Crystal	Space group	Case	Method	Remark	Result	measured
Pm-3m SrTiO3(100) on Pa-3 MgSe2(100)	-	-	r2SCAN+rVV10 with HSE06 band edges	-	valence band discontinuity ΔEv (positive if higher in SrTiO3) -1.63 eV; conduction band discontinuity ΔEc (positive if higher in SrTiO3) -0.958 eV	-
Fm-3m Pt(110) on Pm-3m SrTiO3(110), fit 2	-	-	r2SCAN+rVV10	-	shortest interfacial contact distance 1.98 Å; interfacial dipole 0.770 eV	-
TaBO4(110)/cubic GaN(110)	-	-	r2SCAN+rVV10 with HSE06 band edges	-	valence band discontinuity ΔEv (positive if higher in TaBO4) -1.80 eV; conduction band discontinuity ΔEc (positive if higher in TaBO4) 0.494 eV	-
amorphous Si0.8Al0.2O1.38N0.35/4H-SiC insulator-semiconductor interface	-	-	r2SCAN with hybrid band edges	a learned potential made the glass; this method failed a lab check: barrier for electrons	conduction band discontinuity ΔEc (positive if higher in Si0.8Al0.2O1.38N0.35) 2.27 eV	-
KF(100)/Ba2ZrS4(001)	-	-	r2SCAN+rVV10 with HSE06 band edges	-	valence band discontinuity ΔEv (positive if higher in KF) -4.28 eV; conduction band discontinuity ΔEc (positive if higher in KF) 2.76 eV	-
AlN(10-10)/BP(100)	-	-	r2SCAN+rVV10 with HSE06 band edges	-	valence band discontinuity ΔEv (positive if higher in AlN) -2.18 eV; conduction band discontinuity ΔEc (positive if higher in AlN) 1.51 eV	-
BaF2(111) with a Pt(111) overlayer	-	-	r2SCAN+rVV10	-	shortest interfacial contact distance 2.19 Å; interfacial dipole 1.05 eV	-
InxGa1−xAs (x = 0.625)/Al0.6875Ga0.3125As0.6875Sb0.3125 interface, coherently strained to (001)-oriented In0.375Al0.625As	-	-	HSE06 with spin–orbit coupling	-	conduction band discontinuity ΔEc (positive if higher in Al0.6875Ga0.3125As0.6875Sb0.3125) 0.939 eV; valence band discontinuity ΔEv (positive if higher in In0.625Ga0.375As) 0.102 eV; theoretical Eg(In0.625Ga0.375As) 0.557 eV; theoretical Eg(Al0.6875Ga0.3125As0.6875Sb0.3125) 1.60 eV	-
CaF2(111) with a Mo(111) overlayer	-	-	r2SCAN+rVV10	this method failed a lab check: work of separation	ideal work of separation (W_sep) 0.628 J m-2	-
InAs/Al0.5625Ga0.4375P0.3125Sb0.6875 interface, coherently strained to (001)-oriented InP	-	-	HSE06 with spin–orbit coupling	-	conduction band discontinuity ΔEc (positive if higher in Al0.5625Ga0.4375P0.3125Sb0.6875) 1.14 eV; valence band discontinuity ΔEv (positive if higher in InAs) -0.128 eV; theoretical Eg(InAs) 0.319 eV; theoretical Eg(Al0.5625Ga0.4375P0.3125Sb0.6875) 1.33 eV	-
SnF3(100) with a PbBrF(001) overlayer	-	-	r2SCAN+rVV10	-	ideal work of separation (W_sep) 0.353 J m-2; shortest interfacial contact distance 2.50 Å; interfacial dipole -0.0361 eV	-
gamma-nickel(II) orthosilicate	-	-	DFT (r2SCAN)	-	enthalpy of formation -1.96 eV atom⁻¹	formation enthalpy -2.058 eV/atom (powder, 298.15 K)
Fm-3m NaBr(110) on I23 Bi12SiO20(110)	-	-	r2SCAN+rVV10 with HSE06 band edges	-	valence band discontinuity ΔEv (positive if higher in NaBr) -0.0995 eV; conduction band discontinuity ΔEc (positive if higher in NaBr) 1.87 eV	-
MgO2H2(0001) with an Ir(111) overlayer	-	-	r2SCAN+rVV10	-	shortest interfacial contact distance 2.56 Å; interfacial dipole 1.22 eV	-
P6/mmm ScB2(0001) on P21/c ZrO2(110)	-	-	r2SCAN+rVV10	-	shortest interfacial contact distance 2.07 Å; interfacial dipole 1.65 eV	-
tetragonal HfO2(101) with a MnTe(11-20) overlayer	-	-	r2SCAN+rVV10	-	ideal work of separation (W_sep) 0.910 J m-2; shortest interfacial contact distance 2.01 Å; interfacial dipole 0.856 eV	-
BeTe(110) with a monoclinic MoO2(10-1) overlayer	-	-	r2SCAN+rVV10 with HSE06 band edges	this method failed a lab check: a barrier's change between two metals on one substrate	barrier height ΦBn 2.11 eV; barrier height ΦBp 0.276 eV	-
AgInSe2(110) with a LiCl(100) overlayer	-	-	r2SCAN+rVV10	-	ideal work of separation (W_sep) 0.178 J m-2; shortest interfacial contact distance 2.77 Å; interfacial dipole -0.441 eV	-
WO3(001)/La2Si2O7(011)	-	-	r2SCAN+rVV10 with HSE06 band edges	-	valence band discontinuity ΔEv (positive if higher in WO3) -1.48 eV; conduction band discontinuity ΔEc (positive if higher in WO3) -6.77 eV	-
tetragonal GeO2(100) with an Al(100) overlayer	-	-	r2SCAN+rVV10	this method failed a lab check: work of separation	ideal work of separation (W_sep) 3.13 J m-2	-
NaF(100)/BaSe(100), fit 2	-	-	r2SCAN+rVV10 with HSE06 band edges	-	valence band discontinuity ΔEv (positive if higher in NaF) -4.37 eV; conduction band discontinuity ΔEc (positive if higher in NaF) 1.79 eV	-
Si1−xGex (x = 0.5)/Si1−xGex (x = 0.34375) interface, coherently strained to (001)-oriented Si	-	-	HSE06 with spin–orbit coupling	-	conduction band discontinuity ΔEc (positive if higher in Si0.65625Ge0.34375) -0.0650 eV; valence band discontinuity ΔEv (positive if higher in Si0.5Ge0.5) 0.160 eV; theoretical Eg(Si0.5Ge0.5) 0.781 eV; theoretical Eg(Si0.65625Ge0.34375) 0.875 eV	-
Be2Ni2OsTm	Cmmm, #65	-	DFT-LDA	-	enthalpy of formation -0.41 eV atom⁻¹	-
Ta3Ti	Immm, #71	partner: MgO(001), face: (1 1 0)	DFT (r2SCAN)	-	Wad on MgO(001) (r2SCAN) 1.48 J m-2; wetting ratio on MgO(001) (r2SCAN) 0.28	-